Calculated properties

Calculations on fluorite-type PtSn2 (Fm-3m) (-1.5% biaxial strain in the (111) plane) with DFT (PBEsol) yield a volume of 22.2 Å³/atom. In the lab, unstrained PtSn2 (Fm-3m) shows a volume of 22.19 Å³/atom (diffraction).

With HSE06+D3, we obtain for Y$_{2}$H$_{2}$FBr$_{3}$ (P3m1) a volume of 19.8 Å³/atom.

Calculations on AlPd$_{4}$Mg$_{3}$ (I4/mmm) with DFT (PBEsol) yield a bulk modulus of 118 GPa.

With DFT (PBEsol), we obtain for galena (PbS) (Fm-3m) (+1% biaxial strain in the (110) plane) (remark: without LO-TO splitting) a top optical phonon of 73 cm-1. Experimentally, unstrained PbS (Fm-3m) has a highest zone-centre phonon of 65 cm⁻¹ (at 300 K).

Calculations on Cd2Zn3Se5 (I-4m2) (+1.2% biaxial strain in the (001) plane) with r2SCAN meta-GGA yield a volume of 25.3 Å³/atom.

With rVV10, we obtain for Pt2MoS6 (C2/m) an energy of formation of -0.44 eV/atom.

Calculations on CO$_{2}$ (carbon dioxide) (Pa$\bar{3}$) with DD-RSH-CAM yield a theoretical smallest direct gap of 12.69 eV.

Calculations on AlMn$_{5}$ (Cmmm) with DFT (PBEsol) yield a lowest optical phonon at the zone centre (negative if imaginary) of 178.1 cm⁻¹.

Calculations on trigonal Nb2SSeTe2 (P3m1) (P3m1 configuration, 31% heteroatomic pairs) with PBEsol+DMFT yield a largest lasting moment of a d shell in the paramagnet of 0.307 μB, a largest instantaneous moment of a d shell of 1.736 μB and a mass enhancement of the quasiparticles of 1.189.

With HSE06@PBE, we obtain for Li$_{5}$PS$_{4}$Cl$_{2}$ (Amm2) (-3% uniaxial strain along [010]) a theoretical smallest direct gap of 3.761 eV.

With HSE06 hybrid DFT, we obtain for Rb2FeBr5 (I4mm) (remark: not the ground state) a largest spin moment on one atom of 3.979 μB.

With LDA+U, we obtain for ilmenite-type nickel(II) titanate (remark: not the ground state) a net moment of 0.40 μB/atom. In experiments on it, the saturation moment per atom is 0.446 μB (in a saturating field, 1.5 K, pulsed-field magnetisation).